Calculated properties

formula & space group & case & functional & remark & result & expt. \\
\hline
LiCrSe2 & R-3m & - & DFT (LDA) & - & largest local magnetic moment (spin contribution) 2.919 Bohr magnetons & - \\
Ge1 I2 La2 & R-3m & P = 2 GPa & r2SCAN+rVV10 & - & calculated direct band gap 0.468 eV & - \\
Al1 Ba2 P1 Si1 & P2$_1$/m & - & DFT-HSE06 & - & calculated direct band gap 0.880 eV & - \\
C$_{34}$H$_{16}$ & P2$_1$/c & - & r2SCAN+rVV10 & - & atomic volume 8.9 Å³/atom & volume = 9.23 Å³/atom (100 K, diffraction) \\
Hf$_3$Nb$_3$Ru$_4$Ir$_2$ intermetallic & P4/mmm & - & DFT-HSE06 & - & DOS within ~0.4 eV of E$_F$ 0.714 states/eV per atom & - \\
C4H5N3Se & P-1 & on the lattice of C4H5N3S & HSE03+SOC & - & CBM effective mass 1.82 m_e & - \\
Ti2TaV3C4 & P-3m1 & at 4 GPa & DFT-r2SCAN & - & ΔV/V -1.996 % & - \\
cobalt nickel selenide CoNi$_2$Se$_4$ & C2/m & -0.5% biaxial strain parallel to (010) & MACE-MPA-0 (machine-learned potential) & - & atomic volume 16.5 Å³/atom & - \\
KHg$_4$Bi$_3$ intermetallic & P4/mmm & -4.5% biaxial strain in (001), no Poisson relaxation & DFT-HSE06 & doubtful & DOS within ~0.2 eV of E$_F$ 0.291 states/eV per atom & - \\
Mg$_3$La$_3$Pt$_2$Ag intermetallic & P-62m & - & DFT-HSE06 & - & calculated bandgap 0.00 eV & - \\
AuCuBi2O2S2 & P-4m2 & - & r2SCAN+D3(BJ) & - & atomic volume 16.7 Å³/atom & - \\
Ag1 Al1 Cu1 In1 Se4 & I-4 & - & HLE16 & - & CBM effective mass 0.19 m_e & - \\
barium hafnium vanadium oxide BaHfV$_2$O$_8$ & P-3m1 & - & optPBE-vdW & - & CBM effective mass 1.24 m_e & - \\
Cr1 O4 Sb1 & Cmmm & - & DFT-PBEsol & - & DOS within ~0.2 eV of E$_F$ 0.107 states/eV per atom; spin polarisation near the Fermi level 76.02 %; isotropic shear modulus μ (Hill approximation) 106.9 GPa; Young's modulus (Voigt–Reuss–Hill average) 275.6 GPa; largest local magnetic moment (spin contribution) 2.736 Bohr magnetons; Hill-averaged Poisson ratio 0.288 & - \\
iron cobalt indium nitride FeCo$_2$InN & P4/mmm & - & DFT-r2SCAN & doubtful & K$_0$ 202 GPa & - \\
Na2AgBiS4 & P2 & - & PET-OMAD-S (machine-learned potential) & - & K$_0$ 34 GPa & - \\
ytterbium manganese germanide YbMn$_2$Ge$_2$ & I4/mmm & - & PBEsol+SOC & not the ground state; 4f moments left out & magnetic moment 0.79 Bohr magnetons per atom & - \\
lead hafnium zirconium oxide Pb$_2$HfZrO$_6$ & Fm-3m & - & rSCAN & doubtful & direction-averaged hole mass m$_h$ (harmonic mean) 0.772 m_e & - \\
aluminum zirconium titanium oxide Al$_4$ZrTi$_2$O$_{12}$ & R-3 & ε_[11-20] = +1.5%, uniaxial & DFT-PBEsol & - & direction-averaged hole mass m$_h$ (harmonic mean) 1.337 m_e; strain energy 1.968 meV atom⁻¹; uniaxial stress (+ tensile, − compressive) 4.370 GPa & - \\
Ba2Si3O8 & P21 & +1.5% biaxial strain in the (001) plane & HSEsol+SOC & - & CBM effective mass 0.46 m_e & - \\
As3 Cu1 Ge2 & Cc & - & DFT-PBEsol & - & enthalpy of formation -0.01 eV atom⁻¹ & - \\
keatite (SiO$_2$) & P4$_3$2$_1$2 & +1.5% [001] uniaxial strain, lateral dimensions fixed & CHGNet 0.3.0 (machine-learned potential) & - & strain energy 0.888 meV atom⁻¹; uniaxial stress (+ tensile, − compressive) 1.399 GPa & - \\
C4 Ca1 O4 & I4$_1$/amd & ε_[100] = +1.6%, uniaxial & DFT-r2SCAN & - & CBM effective mass 2.12 m_e & - \\
C8 Mo1 Si3 V4 & P3m1 & - & DFT-HSE06 & doubtful: it includes the strain energy of another functional's geometry & enthalpy of formation 0.10 eV atom⁻¹ & - \\